crystal & space group & system & theory & remark & result & experiment \\
\hline
beta-HfMo2O8 & C2/c & - & PBEsol & - & lowest optical phonon at the zone centre (negative if imaginary) 63.84 cm⁻¹ & - \\
trigonal LaScNi2Ga2 & P-3m1 & same cell size and shape as LaScNi2Sn2 & HSE06 & - & theoretical band gap 0.00 eV & - \\
cubic GeO & P213 & - & LDA & - & highest zone-centre vibration of the computed cell 457.4 cm⁻¹ & - \\
tetragonal Nb7Au & P4/mmm & P = 16 GPa & r2SCAN+SOC & - & density of states within about 0.2 eV of the Fermi level 0.800 states/eV per atom & - \\
Ti2NbSn & Cmcm & - & HSE06 & - & energy of formation -0.37 eV per atom & - \\
CaSnO3 & Cmcm & -1% uniaxial strain along [100] & PBEsol & - & volume 12.1 Å³ per atom & unstrained CaSnO3 (Pm-3m): volume = 10.97 Å³/atom (diffraction) \\
trigonal SrRh2P2 & P3221 & - & PET-MAD-S 1.6 (machine-learned potential) & - & lowest optical phonon at the zone centre (negative if imaginary) 105.1 cm⁻¹ & - \\
monoclinic Rb2LuScS4 & P2/m & - & PBEsol & without LO-TO splitting & top optical phonon 290 cm⁻¹ & - \\